According to PW91, SnGe (Fm-3m) has an average volume per atom of 24.5 Å3/atom.
At the rev-vdW-DF2 level, PbSi5C5Sn (#156) (+1.6% biaxial strain in the (0001) plane) shows an average volume per atom of 14.1 Å3/atom.
At the DFT (PBEsol) level, ordered Hf0.75Ti0.25O2 (#71) (+3% uniaxial strain along [100]) shows a longest Ti bond length in the first coordination shell of 1.996 Å and a mean lateral strain ε_lat of -0.964 %.
At the mBJ level, PbSi2N4 (#122) shows a computed smallest direct gap of 1.641 eV.
Experiment gives unstrained Ce3Sn (Pm-3m) a band gap of 0 eV (a metal, no gap). At the r2SCAN meta-GGA level, Ce3Sn (Pm-3m) (on the lattice of La3Sn) shows a computed VBM–CBM gap of 0.00 eV.
At the DFT (PBE) level, lanthanum copper oxyselenide (LaCuOSe) (#129) (-1% biaxial strain in the (001) plane) (remark: without LO-TO splitting) shows a top zone-centre optical mode of 433 cm-1.
According to DFT (PBEsol), Ta4NbP5 (P-6m2) has a lowest ω_opt(Γ) (< 0 if imaginary) of 84.80 cm-1.
At the PBE+D3(BJ) level, Ca3Ga2O5Cl2 (#139) (-2% uniaxial strain along [110]) shows a mean lateral strain ε_lat of 0.656 %.